{"compound": "tetragonal WCo₂Pt", "space_group": "I-4m2, no. 119", "system": "↑↓↑↓ spin stacking of (100) planes", "method": "OFR2", "density of states within about 0.4 eV of the Fermi energy [states/eV per atom]": 1.074, "largest local spin magnetic moment μ_spin [Bohr magnetons]": 0.891}
{"compound": "Mg3La3CoPd2", "space_group": "P-62m", "method": "N12", "density of states within about 0.2 eV of the Fermi energy [states/eV per atom]": 0.846}
{"compound": "HfZrTi2Nb4Ge4", "space_group": "Amm2", "system": "-1% uniaxial strain along [100]", "method": "MACE-MPA-0 (machine-learned potential)", "cell volume per atom [Å³ per atom]": 17.8}
{"compound": "tetragonal In₂GaSbAs₄", "space_group": "I-42m, no. 121", "method": "MACE-MPA-0 (machine-learned potential)", "lowest optical phonon frequency at Γ (imaginary shown as negative) [cm^-1]": 43.49}
{"compound": "IrTeBr", "space_group": "C2/m", "method": "rMS-RPBEl", "remark": "doubtful: it includes the strain energy of another functional's geometry", "E_f [eV per atom]": -0.11}
{"compound": "Mo3S4Se2", "system": "sheet", "method": "PBEsol", "density of states within about 0.2 eV of the Fermi energy [states/eV per atom]": 0.436, "spin polarization near E_F [%]": 20.29, "largest local spin magnetic moment μ_spin [Bohr magnetons]": 0.762}
{"compound": "triclinic C₄H₆N₂Te₄", "space_group": "P-1, no. 2", "system": "under 1 GPa pressure", "method": "HSE06+D3", "ρ [g cm⁻³]": 3.992, "mean NN distance [Å]": 1.370, "mean radius of the first coordination shell around the tellurium site [Å]": 2.118}
{"compound": "cubic Pd₇Ag", "space_group": "Fm-3m, no. 225", "method": "PBEsol", "cell volume per atom [Å³ per atom]": 14.8}
{"compound": "BeHg3Se2Te2", "space_group": "Pmm2", "method": "rSCAN", "E_f [eV per atom]": -0.27}
{"compound": "ZrNbW4Cr2N4", "space_group": "I4mm", "system": "-1.2% uniaxial strain along [001]", "method": "r2SCAN", "mean transverse normal strain [%]": 0.258}
{"compound": "monoclinic bismuth selenoiodide", "space_group": "P2₁/m, no. 11", "system": "-0.5% (100) biaxial strain", "experiment": "unstrained BiSeI (Pnma): volume 32.34 Å³/atom (293 K, diffraction)", "method": "rev-vdW-DF2", "cell volume per atom [Å³ per atom]": 35.5}
{"compound": "cubic Pd₃Ge", "space_group": "Fm-3m, no. 225", "method": "r2SCAN", "cell volume per atom [Å³ per atom]": 14.8}
{"compound": "CeNi", "space_group": "Cmcm", "method": "optB86b-vdW", "cell volume per atom [Å³ per atom]": 19.8}
{"compound": "tetragonal lithium aluminum selenide", "space_group": "I-42d, no. 122", "method": "PBEsol", "hole eff. mass (directional harmonic avg.) [m0]": 0.536}
{"compound": "Ir2Pb", "space_group": "Pnma", "method": "r2SCAN", "cell volume per atom [Å³ per atom]": 17.2}
{"compound": "hexagonal NaScAsH", "space_group": "P6₃mc, no. 186", "system": "fixed NaAlAsH cell", "method": "r2SCAN", "C33 [GPa]": 46.58, "C44 [GPa]": 25.74, "Poisson's ratio ν_H in the Hill approximation": 0.390, "polycrystalline longitudinal elastic wave velocity v_l [km s⁻¹]": 4.548, "shear sound speed (polycrystalline) [km s⁻¹]": 1.930, "elastic Debye temperature θ_D [K]": 245.0}
{"compound": "orthorhombic Pb₄S₃Se", "space_group": "Pmm2, no. 25", "method": "r²SCAN+rVV10", "effective mass of electrons [m0]": 0.24}
{"compound": "monoclinic Ag₂AuGa₄", "space_group": "C2/m, no. 12", "method": "PET-OMat-S (machine-learned potential)", "K_0 [GPa]": 57}
{"compound": "trigonal Mg₃Cd₂ZnSe₆", "space_group": "P3m1, no. 156", "method": "LDA", "E_f [eV per atom]": -0.90}
{"compound": "LuAuAg", "space_group": "I4mm", "method": "MACE-MPA-0 (machine-learned potential)", "E_f [eV per atom]": -0.65}
{"compound": "orthorhombic Pd₅AuBi₄", "space_group": "Immm, no. 71", "system": "under 2 GPa pressure", "method": "PET-OMat-S (machine-learned potential)", "cell volume per atom [Å³ per atom]": 21.4}
{"compound": "hexagonal uranium trioxide", "space_group": "P6/mmm, no. 191", "experiment": "UO3 (Pm-3m): volume 18.06 Å³/atom (diffraction)", "method": "rVV10", "cell volume per atom [Å³ per atom]": 14.1}
{"compound": "trigonal plutonium(III) oxysulfide", "space_group": "P-3m1, no. 164", "system": "under uniaxial strain of +0.8% in the [0001] direction", "method": "HSE12s", "computed band gap [eV]": 1.41}
{"compound": "SiGe4C3", "space_group": "I-42m", "system": "+4.5% biaxial strain in the (100) plane", "method": "PBEsol", "remark": "doubtful: the gap is so narrow that the bands may be crossed or inverted", "computed band gap [eV]": 0.10}
{"compound": "monoclinic C₈H₂Cl₄O₄", "space_group": "C2/m, no. 12", "system": "under 1.5 GPa pressure", "method": "r²SCAN+D3(BJ)", "remark": "doubtful: two programs disagree under rVV10", "hole eff. mass (directional harmonic avg.) [m0]": 3.606}
{"compound": "tetragonal TaW₄Cr₄", "space_group": "I4/mmm, no. 139", "system": "under 6 GPa pressure", "method": "PBEsol", "cell volume per atom [Å³ per atom]": 13.7}
{"compound": "tetragonal SrAu₂Ga₂", "space_group": "P4/nmm, no. 129", "method": "r²SCAN+SOC", "density of states within about 0.2 eV of the Fermi energy [states/eV per atom]": 0.410}
{"compound": "trigonal NiCuAl₄", "space_group": "P3m1, no. 156", "system": "-3% (10-10) biaxial strain", "method": "EAM (force field)", "cell volume per atom [Å³ per atom]": 14.5}
{"compound": "tetragonal Ti₂CrIr₂CuGa₂", "space_group": "P-4m2, no. 115", "system": "under uniaxial strain of +0.5% in the [100] direction", "method": "PBEsol", "net magnetic moment μ [μ_B/atom]": 0.15}
{"compound": "trigonal ScBi₃Sb₂Se₉", "space_group": "P3m1, no. 156", "method": "MACE-MPA-0+D3(BJ) (machine-learned potential)", "C44 [GPa]": 17.13, "Poisson's ratio ν_H in the Hill approximation": 0.304}
{"compound": "rhombohedral BaNiSe₂O₈", "space_group": "R-3, no. 148", "method": "PBEsol+DMFT", "computed band gap [eV]": 4.24}
{"compound": "In3AlSb4", "space_group": "C2/m", "system": "C2/m order with 46% unlike pairs", "method": "r2SCAN", "density of states within about 0.4 eV of the Fermi energy [states/eV per atom]": 0.521}